Calculated properties

BaHg$_{2}$As$_{2}$ (I4/mmm, tetragonal), +1.2% uniaxial strain along [110] by WC -> volume 25 Å³ per atom
Pb$_{2}$Si$_{3}$C$_{3}$Sn$_{2}$ (R3m, rhombohedral), at 8 GPa by DFT-PBEsol -> volume 17 Å³ per atom
HfFeSb (Pmc2$_{1}$, orthorhombic) by DFT-PBE -> volume 18 Å³ per atom
HfVN$_{2}$ (P-6m2, hexagonal) by DFT-PBE -> volume 10 Å³ per atom
ScTaB2 (Pmn21), -0.75% uniaxial strain along [010] by PET-MAD-S 1.6 (machine-learned potential) -> volume 12 Å³ per atom
YNbO$_{4}$ (yttrium niobate) (P2/c, monoclinic) by AM05 -> volume 12 Å³ per atom [expt.: YNbO4 (C2/c): volume 12.22 Å³/atom (diffraction)]
PbGe$_{3}$O$_{8}$ (Cmmm, orthorhombic) by revPBE -> volume 11 Å³ per atom
2H-AgCoO2 (P63/mmc), +1.5% biaxial strain in the (0001) plane by SevenNet-0 (machine-learned potential) -> volume 12 Å³ per atom
Pb6SSe3Te2 (Pm), +3% uniaxial strain along [001] by PET-OMat-S (machine-learned potential) -> volume 32 Å³ per atom
GeTaCSn (P3m1, trigonal) by DFT-PBEsol -> volume 19 Å³ per atom
GaAlO$_{3}$ (Pm-3m, cubic) by r2SCAN+rVV10 -> volume 9 Å³ per atom
W$_{4}$S$_{3}$Se$_{5}$ (P3m1, trigonal), +1% biaxial strain in the (0001) plane by r2SCAN+D3(BJ) -> volume 20 Å³ per atom
rock-salt GaN (Fm-3m) by DFT (r2SCAN) -> volume 9 Å³ per atom [expt.: GaN (P63mc): volume 11.52 Å³/atom (diffraction)]
Li2SeO (P-6m2) by DFT-PBE -> volume 14 Å³ per atom
Sb4Si3O12 (I-43d) by DFT-PBE -> volume 15 Å³ per atom
Y$_{2}$ScAlO$_{6}$ (P-6m2, hexagonal) by SevenNet-l3i5 (machine-learned potential) -> volume 13 Å³ per atom
TaVSe$_{5}$ (Cmmm, orthorhombic) by DFT-PBE -> volume 38 Å³ per atom
ZrSiC$_{2}$ (P6$_{3}$mc, hexagonal) by MACE-MPA-0 (machine-learned potential) -> volume 14 Å³ per atom
Ba$_{2}$ZrTiO$_{6}$ (P4/mmm, tetragonal), -2% biaxial strain in the (110) plane by DFT-PBE -> volume 14 Å³ per atom
In5Al3P7As (Cm), +1.5% biaxial strain in the (001) plane by DFT-PBEsol -> volume 24 Å³ per atom
Ti2VC3 (Immm), -1% biaxial strain in the (100) plane by GFN1-xTB (tight binding) -> volume 9 Å³ per atom
Pb2SnSeTe2 (Imm2), +0.8% biaxial strain in the (010) plane by DFT-PBEsol -> volume 31 Å³ per atom
Ga$_{6}$P$_{5}$As (P3m1, trigonal) by GFN1-xTB (tight binding) -> volume 23 Å³ per atom
CdTeO4 (F-43m), at 1.5 GPa by DFT (r2SCAN) -> volume 30 Å³ per atom